Crystal	Symmetry	System	Method	Mean atomic volume [A^3/atom]	experiment
CaSiF₆	No. 176	-	r²SCAN	13.0	-
rock-salt ScS	Fm-3m	-	r2SCAN+rVV10	17.5	volume 17.23 Å³/atom (diffraction)
Sc₂TiO₅	No. 14	-	r²SCAN	12.5	-
TaPt₅	No. 65	no spin	r²SCAN	15.6	-
Ga2SiS2	R3m	-	r2SCAN+D4	21.4	-
(NH₄)₃NaSn₄F₁₂	No. 1	-	HSEsol	12.0	-
LuPaO₄	No. 141	-	r²SCAN	12.5	-
CuAsSe	No. 62	-	r2SCAN+rVV10	21.1	CuAsSe (Pbcn): volume 21.29 Å³/atom (diffraction)
CsCo₈Ni₁₂N₄	No. 123	-	r²SCAN	13.7	-
Pt₈Ag₁₄F	No. 10	-	r²SCAN	16.2	-
K₂VSeO₅F	No. 14	-	r²SCAN	17.8	-
InGaTe₂	No. 62	-	r2SCAN+rVV10	32.9	-
Nb10Mo2C11	Cm	-	r²SCAN	11.5	-
FePt2Be	P4/mmm	-	r²SCAN	12.6	-
Ta₆AuC₄Sb	No. 59	-	r²SCAN	13.7	-
As₂O₃	No. 4	-	r2SCAN+rVV10	15.9	As2O3 (P21/c): volume 16.25 Å³/atom (100 K, diffraction)
Y8GeSi7	C2	-	r²SCAN	21.9	-
CrZr₂V₂O₁₂	No. 60	-	r²SCAN	17.2	-
Pd2PtSe3	P42/mbc	-	r²SCAN	20.1	-
Fe₂NiRu	No. 225	-	r²SCAN	12.3	-
NdZnPO	No. 129	-	r²SCAN	17.6	-
InGaN2	I-42d	-	r2SCAN+rVV10	13.2	-
TiNbMo	No. 156	-	GGA-PBEsol	16.2	-
SiAs₂Te₄	No. 166	-	r2SCAN+D4	26.9	-
Pd₅ZnI	No. 123	-	GGA-PBEsol	16.7	-
Sn₃GeSe₄	No. 26	-	HSEsol	25.3	-
HfTi₂N₃	No. 15	-	r²SCAN	10.3	-
Sc2Zr7N10	P63/mmc	-	r²SCAN	12.2	-
La5Zn2O2	Ima2	-	r2SCAN+rVV10	26.0	-
Rh₅Cu₃Be₈	No. 221	-	r²SCAN	10.2	-
NiCu₅SnGe	No. 6	-	HSE06	13.2	-
TiVO4(OH)	P21/c	-	r2SCAN+U+rVV10	10.8	-